Computed values

Calculations on Cs4CdNi3F12 [R-3m] with r2SCAN+U yield a net magnetization of 0.00 μ_B/atom.
Calculations on Bi1 Cd1 I1 Se2 [C2/m, monoclinic] with DFT-HSE06 yield a calculated minimum direct band gap of 2.07 eV.
With r2SCAN+U, we obtain for O5 Ru1 V1 [P4/n, tetragonal] a volume of 11.7 Å3/atom.
Calculations on Zr2CH [P3m1, trigonal] with DFT-r2SCAN yield a mass per unit volume of 6.14 g/cm3, a cohesive energy of 6.15 eV atom⁻¹ and a N(EF) of 0.45 per eV per atom.
With a learned potential, on a structure that the potential relaxed and DFT didn't, we obtain for Li6 Sn1 Zn1 [Fm-3m, cubic] a volume of the MLFF-optimized structure without DFT optimization of 17.63 Å3/atom, a MLFF formation energy E_form of the MLFF-optimised structure without DFT re-optimisation of -0.191 eV atom⁻¹ and a MLIP energy above competing phases (MLIP-relaxed structure, no DFT relaxation) of 110 meV per atom.
Calculations on Ba2 F6 Sr1 [Fm-3m, cubic] with r2SCAN+U yield a mass per unit volume of 5.02 g/cm3 and a formation energy with respect to competing phases of 456 meV per atom.
Calculations on Cl3 K1 Sr1 [Pnma, orthorhombic] with DFT-r2SCAN yield a formation enthalpy of -2.59 eV atom⁻¹.
With DFT-PBEsol, we obtain for OsO2 [P42/mnm] a mass per unit volume of 11.69 g/cm3 and a N(EF) of 0.46 per eV per atom. Experimentally, it has a density of 11.38 g/cm³ (rutile, directly measured density).
With DFT-r2SCAN, we obtain for zircon-type YAsO4 [I41/amd] a B0 of 140 GPa. In experiments on it, the bulk modulus is 142 GPa (zircon, powder, 300 K, high-pressure XRD).
Calculations on Co1 Ga2 Mg1 [P2_1/c, monoclinic] with r2SCAN+rVV10 yield a mass per unit volume of 6.28 g/cm3, a formation energy with respect to competing phases of -17 meV per atom, a cohesive energy of 3.44 eV atom⁻¹ and a N(EF) of 0.15 per eV per atom.
With DFT-r2SCAN, we obtain for F12 Lu3 Sb1 [R3, rhombohedral] a mass per unit volume of 4.96 g/cm3, a formation energy with respect to competing phases of 100 meV per atom and a cohesive energy of 5.44 eV atom⁻¹.
With DFT-r2SCAN, we obtain for Au1 Fe6 Ni1 [I4/mmm, tetragonal] a mass per unit volume of 9.76 g/cm3, a formation energy with respect to competing phases of 121 meV per atom, a cohesive energy of 4.43 eV atom⁻¹ and a N(EF) of 0.68 per eV per atom.